Simulation summary

Experiment gives CdS (P63mc) a volume of 25.12 Å³/atom (diffraction).
Task: estimate the Stillinger-Weber (force field) result for wurtzite cadmium sulfide.
Answer: volume 24.8 Å³/atom

As measured, unstrained Sr2MnWO6 (P21/c) has a volume of 12.92 Å³/atom (diffraction).
Q: What does r2SCAN+rVV10 give for strontium manganese tungsten oxide (Sr₂MnWO₆) in P2₁/c, no. 14 (biaxially strained by +0.8% in the (100) plane) (remark: not the ground state)?
A: The volume is 12.9 Å³/atom.

Q: What does SevenNet-l3i5 (machine-learned potential) give for AgTlO2 in R-3m (+3.6% biaxial strain in the (11-20) plane)?
A: The volume is 17.7 Å³/atom.

Q: What does DFT (PBEsol) give for lanthanum palladium platinum germanide (LaPdPtGe₂) in I-4m2, no. 119?
A: The volume is 19.1 Å³/atom.

Q: What does DFT (r2SCAN) give for intermetallic Mn₃Rh in P-4m2, no. 115?
A: The volume is 14.2 Å³/atom.

Task: estimate the SevenNet-0 (machine-learned potential) result for In₂Al₂B₃N₇ in Imm2, no. 44.
Answer: volume 9.6 Å³/atom

Task: estimate the DFT (r2SCAN) result for Cd₄MgHgSe₄Te₂ in Pmm2, no. 25.
Answer: volume 30.6 Å³/atom

Q: What does DFT (r2SCAN) give for Hf₂Ir₂CoNiAl₂ in P-4m2, no. 115 (uniaxial [100] strain of -2%)?
A: The volume is 14.7 Å³/atom.